Benchmark for Cr3Si-type Mo3Sn

Lattice constant a
- calculated, r²SCAN: 5.094 Å
- measured: 5.094 Å
- measured: 5.09 Å (A15)